Simulation summary

[DFT (r2SCAN)] HoAl3 (R-3m, no. 166): volume per atom = 19 Å³ per atom [expt.: volume = 18.98 Å³/atom (diffraction)]
[r2SCAN+U] SrCeInBr6 (P-31c, no. 163): spontaneous magnetization = 0.032 T
[r2SCAN+U] KBaVF6 (P3m1, no. 156): volume per atom = 14 Å³ per atom
[DFT (r2SCAN)] Pt4In (I4/m, no. 87): occupation n_5d per Pt atom = 9.0, mean energy of the filled platinum 5d states measured from the Fermi level = -3.11 eV, occupation n_5s per In atom = 1.1, mean energy of the filled indium 5s states measured from the Fermi level = -7.13 eV, occupation n_5p per In atom = 2.2, mean energy of the filled indium 5p states measured from the Fermi level = -4.59 eV
[DFT (r2SCAN)] Ir2Zn3Al8 (Cmmm): PDOS(E_F) of iridium 5d orbitals per eV per atom of Ir = 0.26, PDOS(E_F) of zinc 3d orbitals per eV per atom of Zn = 0.016, PDOS(E_F) of aluminum 3p orbitals per eV per atom of Al = 0.33
[DFT (r2SCAN)] RbCoRhS3 (P21/m, no. 11): magnetic moment = 0.0 μB/atom
[r2SCAN+rVV10] LaAuTe2 (Pbcm, no. 57): electron effective mass m_n* (density of states) = 0.62 m0, effective density of states in the conduction band at 300 K = 1.2e+19 per cm³, energy separation between the two lowest conduction bands = 0.00 eV, valence-band hole effective mass = 0.72 m0, valence band DOS mass = 0.82 m0, 300 K effective density of valence-band states N_V = 1.9e+19 per cm³
[r2SCAN+U] NaSn2MoF8 (P-1, no. 2): spontaneous magnetization = 0.18 T